Computed values

Compound, Space group, System, Theory, Result, expt.
BaSiN₂, I4̄2d, (110) in-plane biaxial strain of +0.8%, RS-DDH, calculated energy band gap 3.49 eV, "unstrained BaSiN2 (Cmce): band gap = 4.1 eV (powder, diffuse reflectance)"
Mg₄HgSTe₄, R3m, -, HSE06, heat of formation -0.95 eV atom⁻¹, -